Computed values

## Ba2La2Cu2Se3S3 (Pm), +3% biaxial strain in the (001) plane
r2SCAN results
V/N: 29 Å³/atom

## MnGe2 (P4/mmm), spins alternating (100) planes
TM results
remark: doubtful: it includes the strain energy of another functional's geometry
energy difference ΔE with respect to the ferromagnetically initialised state: 52.32 meV per Mn atom

## orthorhombic V$_{2}$Pd (Cmcm, orthorhombic)
PET-OMAD-S (machine-learned potential) results
enthalpy of formation: -0.1 eV per atom

## tetragonal TiW$_{6}$Al (P4/mmm, tetragonal)
r2SCAN results
average DOS within approximately ±0.2 eV of the Fermi level: 0.727 states/eV per atom

## tetragonal Ti$_{2}$ZnGa (P4/mmm, tetragonal), +3.6% biaxial strain in the (001) plane, other dimensions held
rSCAN results
calculated electronic band gap: 0.0 eV

## L12 AuCu$_{3}$ (Pm-3m, cubic)
PBEsol results
calculated electronic band gap: 0.0 eV
measured: band gap = 0 eV (a metal, no gap)

## monoclinic InSe (C2/m, monoclinic)
HISS results
remark: doubtful: the k-points may have missed a band edge, or a crossing of bands
calculated electronic band gap: 2.2 eV
measured: InSe (γ, R3m): band gap = 1.26 eV (single crystal, 300 K, direct)

## Cu2GeS3 (Cm), Cm order
r2SCAN results
average DOS within approximately ±0.4 eV of the Fermi level: 0.334 states/eV per atom
ΔE relative to the Imm2 configuration: 88.83 meV per atom

## tetragonal TiNb$_{4}$Mo$_{5}$ (P4/mmm, tetragonal)
LDA results
V/N: 16 Å³/atom

## hexagonal MnNi$_{6}$Mg (P-6m2, hexagonal)
PET-OMat-S (machine-learned potential) results
remark: without LO-TO splitting
highest-frequency Γ mode without LO–TO splitting: 368 cm-1

## Sb6WO12 (R-3)
PET-OMat-S (machine-learned potential) results
bulk modulus: 13 GPa

## triclinic C$_{28}$H$_{15}$N$_{5}$ (P-1, triclinic), at 1.5 GPa
LDA results
average DOS within approximately ±0.4 eV of the Fermi level: 0.091 states/eV per atom

## α-AgGaO2 (R-3m), +0.8% uniaxial strain along [0001]
CHGNet 0.3.0 (machine-learned potential) results
V/N: 13 Å³/atom
measured: unstrained AgGaO2 (Pna21): volume = 13.59 Å³/atom (293 K, diffraction)

## trigonal TiCo$_{2}$NiSi$_{5}$ (P3m1, trigonal)
HSE06 results
calculated electronic band gap: 0.0 eV

## corundum-type V2O3 (R-3c), +1.12% shear strain between [0001] and [11-20]
optB88-vdW results
total magnetic moment per atom: 0.8 μB per atom

## tetragonal Hf$_{2}$FePtSb$_{2}$ (I-42d, tetragonal), +2.4% biaxial strain in the (001) plane, other dimensions held
HSE06 results
calculated lowest direct bandgap: 1.553 eV
hole effective mass m$_{h}$* harmonically averaged over directions: 0.344 m_0
average in-plane stress (tensile positive): 7.910 GPa

## monoclinic LaAlHfO$_{5}$ (C2/c, monoclinic)
PBEsol results
enthalpy of formation: -3.4 eV per atom

## FeCo4Ni2 (R3m)
SevenNet-0 (machine-learned potential) results
lowest ω$_{opt}$(Γ) (< 0 if imaginary): 46.13 cm-1

## IrSn (Pm-3m)
SCAN results
remark: doubtful: it includes the strain energy of another functional's geometry
energy per atom referenced to the Cmcm structure: 488.7 meV per atom

## orthorhombic Bi$_{3}$InS$_{6}$ (Cmc2$_{1}$, orthorhombic)
PET-MAD-S 1.6 (machine-learned potential) results
V/N: 26 Å³/atom

## NiPtCu12 (P-1)
N12 results
remark: doubtful: it includes the strain energy of another functional's geometry
enthalpy of formation: 0.0 eV per atom

## triclinic C$_{4}$H$_{4}$N$_{2}$O$_{3}$ (P-1, triclinic), at 6 GPa
HSE06+D3 results
calculated lowest direct bandgap: 3.609 eV

## cubic MgHfCo$_{2}$ (Fm-3m, cubic)
LAK results
calculated electronic band gap: 0.0 eV

## orthorhombic TiTaCo (Fmmm, orthorhombic), +3% biaxial strain in the (010) plane
r2SCAN results
longest Co–X distance (X = first-shell neighbor): 2.626 Å
lattice strain Δd/d$_{0}$ of the (010) planes: -3.657 %